At the r2SCAN+rVV10 level, La3Pd2Tl3 (P-62m) shows a bulk modulus of 68 GPa.
At the r2SCAN+rVV10 level, Tl2O3 (Ia-3) shows a bulk modulus of 135 GPa. Experiment gives Tl2O3 (Ia-3) a bulk modulus of 147 GPa (powder, equation of state).
According to LDA, PdAl (P213) has a bulk modulus of 178 GPa.
At the r2SCAN+U level, thortveitite-type Mn2P2O7 (C2/m) shows a bulk modulus of 126 GPa.
At the PBEsol level, Ag7Ga5 (C2/m) shows a bulk modulus of 97 GPa.
According to r2SCAN+rVV10, ZnGa4As4S (R3m) has a bulk modulus of 75 GPa.
At the PBEsol level, HoCoGa3Ge (I4mm) shows a bulk modulus of 102 GPa.
At the r2SCAN level, RuIn2 (Fm-3m) shows a bulk modulus of 110 GPa.
At the r2SCAN level, Mn15Ni16Zn (Fm-3m) shows a bulk modulus of 153 GPa.
At the r2SCAN level, Ac5Ir2O12 (C2/m) shows a bulk modulus of 129 GPa.
At the PBEsol level, ordered In0.5Ga0.5Te (I4/mcm) shows a bulk modulus of 29 GPa.
According to r2SCAN, Th3InC2 (P63/mmc) has a bulk modulus of 88 GPa.